Computed values

compound & symmetry & case & method & remark & result & measured \\
\hline
trigonal In$_5$Ga$_3$Se$_6$S$_2$ & P3m1, No. 156 & - & PBE+D3(BJ) & - & unit-cell parameter a 3.891 Å; lattice constant c 32.68 Å; crystallographic density D$_x$ 5.120 g/cm3; average nearest-neighbor distance 2.555 Å; smallest first-neighbour distance of gallium 2.451 Å; distance from Ga to its farthest first-shell neighbor 2.623 Å & - \\
tetragonal Ga$_4$PAsSb$_2$ & I$\bar{4}$, No. 82 & - & DFT-LDA & - & bulk modulus B$_0$ 68 GPa & - \\
cubic ScCoTe & P$\bar{4}$3m, No. 215 & - & DFT (PBE) & doubtful: it includes the strain energy of another functional's geometry & heat of formation -0.3 eV per atom & - \\
orthorhombic ScPb$_2$NbO$_6$ & Amm2, No. 38 & -1% biaxial strain in the (001) plane & PBE0 & - & computed minimum vertical band gap 4.486 eV & unstrained ScPb2NbO6 (alloy, Pm-3m): band gap = 3.2 eV (optical absorption edge) \\
orthorhombic ZrO$_2$ & Ccce, No. 68 & on the lattice of TiO2 & DFT (PBEsol) & - & highest zone-center phonon frequency of the computed cell 832.8 cm^-1 & - \\
NiBNP & P-6m2 & on the lattice of FeBNP & rev-vdW-DF2 & - & total magnetic moment per atom 0.0 Bohr magnetons per atom & - \\
orthorhombic NbMo & Cmmm, No. 65 & - & DFT (PBEsol) & - & D(E) averaged from about 0.2 eV below to about 0.2 eV above E$_F$ 0.606 states/eV per atom; mean Fermi velocity ⟨v$_F$⟩ 7.885 10⁵ m/s; energy per atom referenced to the P2/m structure -14.70 meV atom⁻¹ & - \\
orthorhombic In$_2$Fe$_3$AlO$_9$ & Cmcm, No. 63 & - & PBE+U & - & unit-cell parameter a 9.912 Å; cell parameter along the b axis 5.721 Å; lattice constant c 12.20 Å & - \\
rhombohedral CdZnSSe & R3m, No. 160 & - & r2SCAN+SOC & - & heat of formation -0.8 eV per atom & - \\
monoclinic CuInCl$_4$ & C2/m, No. 12 & - & DFT-LDA & without LO-TO splitting & maximum zone-center phonon frequency (no LO-TO splitting) 299 cm^-1 & - \\
rhombohedral Zn$_5$S$_4$Se & R3m, No. 160 & - & DFT (PBEsol) & - & electron effective mass 0.16 m₀ & - \\
monoclinic PdPt$_3$SiGe$_3$ & Pm, No. 6 & -1.5% biaxial strain in the (001) plane & DFT (PBE) & - & D(E) averaged from about 0.2 eV below to about 0.2 eV above E$_F$ 0.306 states/eV per atom & - \\
tetragonal K$_2$MgCrF$_6$ & I4/mmm, No. 139 & at 5 GPa & TASK & - & total magnetic moment per atom 0.4 Bohr magnetons per atom & - \\
SbInSe$_2$Te & - & 2D slab & DFT (PBE) & - & conduction band minimum below the vacuum level 5.0 eV & - \\
NaClF2 & R-3m & - & PBEsol+D3 & - & computed band gap E$_g$ 2.8 eV & - \\
hexagonal PdNi & P$\bar{6}$m2, No. 187 & +0.75% biaxial strain in the (10-10) plane & AM05 & - & D(E) averaged from about 0.2 eV below to about 0.2 eV above E$_F$ 1.961 states/eV per atom; mean Fermi velocity ⟨v$_F$⟩ 2.053 10⁵ m/s; near-E$_F$ spin polarization -81.26 %; largest on-site spin moment 0.817 μB; E$_{strain}$ 1.324 meV atom⁻¹; average of the two in-plane principal stresses (tension taken as positive) 2.221 GPa & - \\
trigonal Ta$_2$Mo$_4$CN$_5$ & P3m1, No. 156 & +2% biaxial strain in the (0001) plane & DFT-LDA & - & D(E) averaged from about 0.4 eV below to about 0.4 eV above E$_F$ 0.408 states/eV per atom & - \\
rhombohedral Cd$_5$S$_3$Se$_2$ & R3m, No. 160 & -0.75% uniaxial strain along [0001] & PBE+D4 & - & computed band gap E$_g$ 0.7 eV & - \\
rhombohedral MnFe$_2$Si & R$\bar{3}$m, No. 166 & -1% biaxial strain in the (11-20) plane & CHGNet 0.3.0 (machine-learned potential) & - & volume 11 Å3/atom & unstrained MnFe2Si (Fm-3m): volume = 10.92 Å³/atom (diffraction) \\
cubic FeNi$_2$Se$_4$ & Fd$\bar{3}$m, No. 227 & - & DFT-LDA & - & D(E) averaged from about 0.4 eV below to about 0.4 eV above E$_F$ 0.593 states/eV per atom & - \\
CsTlBrF2 & Imm2 & +1% uniaxial strain along [001] & DFT (PBE) & - & unit-cell parameter a 7.914 Å; cell parameter along the b axis 9.733 Å; lattice constant c 7.671 Å; crystallographic density D$_x$ 5.117 g/cm3; average nearest-neighbor distance 2.560 Å; smallest first-neighbour distance of fluorine 2.219 Å & - \\
tetragonal GeInSbSe$_4$ & I$\bar{4}$m2, No. 119 & - & SevenNet-0 (machine-learned potential) & - & minimum optical phonon frequency ω$_{min}$ at the Γ point (imaginary modes negative) -114.7 cm^-1 & - \\
trigonal Na$_2$Ga$_2$SSe$_3$ & P3m1, No. 156 & on the lattice of In2Ga2SSe3 & DFT-LDA & - & D(E) averaged from about 0.2 eV below to about 0.2 eV above E$_F$ 1.038 states/eV per atom & - \\
ZrSi3C4 & P3m1 & - & HSE06 hybrid DFT & - & computed minimum vertical band gap 1.097 eV & - \\
HgCd7S6Te2 & P3m1 & -1% biaxial strain in the (0001) plane & Stillinger-Weber (force field) & - & volume 27 Å3/atom & - \\
orthorhombic Au$_5$CoSn$_2$ & Pmm2, No. 25 & at 2.5 GPa & BLYP & - & total magnetic moment per atom 0.2 Bohr magnetons per atom & - \\
BC8 C & - & - & Tersoff (force field) & - & bulk modulus B$_0$ 396 GPa & C (diamond, Fd-3m): bulk modulus = 442 GPa (isothermal) \\
rhombohedral NaSr$_3$BiO$_6$ & R$\bar{3}$c, No. 167 & -1.2% uniaxial strain along [1-100] & PBE0@PBE & - & computed band gap E$_g$ 4.0 eV & - \\
rhombohedral PbMgSSe & R3m, No. 160 & - & BLYP & - & volume 30 Å3/atom & - \\
tetragonal HgVF$_4$ & I4$_1$md, No. 109 & - & PBE+U & - & unit-cell parameter a 7.172 Å; lattice constant c 7.528 Å & - \\
tetragonal ZrW$_4$N$_5$ & I4/m, No. 87 & - & WC & doubtful: it includes the strain energy of another functional's geometry & heat of formation -0.4 eV per atom & - \\
orthorhombic ZrAg$_5$Sn$_2$ & Pmm2, No. 25 & +2% biaxial strain in the (100) plane & DFT (PBEsol) & - & D(E) averaged from about 0.2 eV below to about 0.2 eV above E$_F$ 0.451 states/eV per atom; E$_{strain}$ 6.918 meV atom⁻¹; average of the two in-plane principal stresses (tension taken as positive) 2.772 GPa & - \\